α-TiPt | r2SCAN | a: 4.594 Å | lattice parameter b: 2.774 Å | c lattice constant: 4.854 Å [measured: a = 4.592, b = 2.761, c = 4.838 Å (powder, on the paper's own axes)]
A15 V3Ge in Pm-3n | PBE0 | spin magnetic moment of V: 1.26 μ_B
D03-ordered Fe3Al | revPBE | formation energy per atom: -0.2 eV atom⁻¹ [measured: formation enthalpy -0.202 eV/atom (assessed experimental data)]
C15 ScIr2 in Fd-3m | revPBE+D3 | average volume per atom: 16 Å3/atom [measured: volume 16.53 Å³/atom (diffraction)]
C40 NbSi2 | HSE06 | a: 4.794 Å | c lattice constant: 6.531 Å [measured: a = 4.797, c = 6.592 Å (CrSi2 type)]
rhombohedral Sb in R-3m | LAK, Reuss's bound, as under hydrostatic pressure (remark: it relaxed far from the starting structure) | B_0: 7 GPa [measured: bulk modulus 40.4 GPa (piston-cylinder compression)]
cerussite (PbCO3) in Pnma | r2SCAN+rVV10 | a: 5.989 Å | lattice parameter b: 5.174 Å | c lattice constant: 8.515 Å [measured: a = 5.182, b = 8.495, c = 6.144 Å (aragonite type, single crystal, 300 K, Pmcn setting, single-crystal XRD, on the paper's own axes)]
Na2ZnSn2S6 in Fdd2 | RPBE | formation energy per atom: -0.7 eV atom⁻¹
LiAlO2 in P41212 | HSE06 | average volume per atom: 10 Å3/atom [measured: volume 10.52 Å³/atom (diffraction)]
delta-CsPbI3, geometry: r2SCAN-rVV10 | PBE0 | computed min. direct gap: 3.90 eV
monazite-type SrSeO4 | HSEsol | computed energy band gap: 6.1 eV
rocksalt LiCl in Fm-3m, r²SCAN-relaxed geometry | AFQMC (remark: in a supercell of 8 atoms, carried to the infinite crystal by the RPA) | average volume per atom: 16 Å3/atom [measured: volume 17.00 Å³/atom (diffraction)]